Calculated properties

PdNi6 (Immm) by DFT-PBEsol -> volume 11 Å³ per atom
MgZn2O3 (Imm2), at p = 20 GPa by mBJ -> mean electron mass 0.39 electron masses
anatase TiO2 (I41/amd), -3% (100) biaxial strain by SevenNet-l3i5 (machine-learned potential) (remark: without LO-TO splitting) -> top optical phonon 637 cm⁻¹ [lab value: unstrained TiO2 (anatase, I41/amd): highest zone-centre phonon 639 cm⁻¹ (powder, Raman)]
ordered W0.5Mo0.5S2 (P-6m2), +1.5% (0001) biaxial strain, out-of-plane dimension fixed by GFN1-xTB (tight binding) (remark: doubtful: it relaxed to a cell whose proportions differ from the given one's by over 8%) -> calculated band gap 0.6 eV [lab value: unstrained W0.5Mo0.5S2 (alloy, P63/mmc): band gap 1.4 eV (photoluminescence at ambient conditions)]
Mn5Pt2Pd3 (P2/m), +1.2% (010) biaxial strain by DFT-PBE -> longest distance from Pt to its first shell of neighbours 3.024 Å, strain normal to the (010) plane -1.088 %
HfS2 (Pca21) by DFT-HSE06 -> calculated smallest direct gap 2.341 eV
WTaS4 (P-3m1) by PBE+D3(BJ) (remark: doubtful) -> density of states within about 0.4 eV of the Fermi level 0.319 states/eV per atom
fluorite-type CoSi2 (Fm-3m), -1% (001) biaxial strain by vdW-DF -> volume 13 Å³ per atom [lab value: unstrained CoSi2 (Fm-3m): volume 12.87 Å³/atom (diffraction)]
MgZn5S6 (Pmm2) by HSE06@PBE -> calculated band gap 3.5 eV
La6ZnInC2 (P4/mmm) by SevenNet-l3i5 (machine-learned potential) -> volume 29 Å³ per atom
ordered Si0.5Ge0.5 (R-3m), +2% (0001) biaxial strain, out-of-plane dimension fixed by DFT-PBE -> energy relative to the unstrained cell 10.08 meV/atom, mean in-plane stress, positive in tension 3.506 GPa
Hf3GeO8 (Pmmm) by DFT-PBEsol -> volume 10 Å³ per atom
V2Sn2S7Se (Cm), no spin by DFT-PBE -> density of states within about 0.4 eV of the Fermi level 0.535 states/eV per atom, energy relative to the ferromagnetic start 34.49 meV per V atom
Si (C2/m), +1.6% biaxial strain in the (001) plane by DFT-r2SCAN -> energy relative to the unstrained cell 5.589 meV/atom, mean in-plane stress, positive in tension 2.625 GPa
CaC2-I (I4/mmm) by DFT-PBEsol -> volume 15 Å³ per atom [lab value: CaC2 (P-1): volume 16.32 Å³/atom (diffraction)]
K3Sb (P63/mmc) by CHGNet 0.3.0 (machine-learned potential) -> volume 44 Å³ per atom [lab value: volume 42.02 Å³/atom (diffraction)]
InBr3, two-dimensional structure by DFT-PBE -> calculated smallest direct gap 2.890 eV
VNi15Si4 (P4/mmm) by DFT-PBE -> volume 11 Å³ per atom
Ti2Ag (I4/mmm) by PET-MAD-S 1.6 (machine-learned potential) -> lowest optical phonon at the zone centre (negative if imaginary) 126.8 cm⁻¹
ZrMn2Fe4Al6 (Immm) by DFT-PBE -> energy of formation -0.4 eV per atom
Ba2TiSnO6 (P4/mmm), -2% (001) biaxial strain by DFT-PBE -> lattice constant a 5.678 Å, lattice constant c 4.182 Å, density 6.617 g/cm³, mean distance to the nearest neighbour 2.168 Å, shortest distance from O to its first shell of neighbours 1.952 Å, longest distance from O to its first shell of neighbours 2.091 Å
ordered Na0.6Li0.4Cl (C2/m) by DFT-PBEsol -> mean electron mass 0.42 electron masses
ordered AlP0.5Sb0.5 (R3m), at p = 4 GPa by PET-OMat-S (machine-learned potential) -> volume 24 Å³ per atom
BiAlO3 (R3m), +3% (0001) biaxial strain, out-of-plane dimension fixed by DFT-r2SCAN -> mean distance to the nearest neighbour 1.958 Å, shortest distance from O to its first shell of neighbours 1.889 Å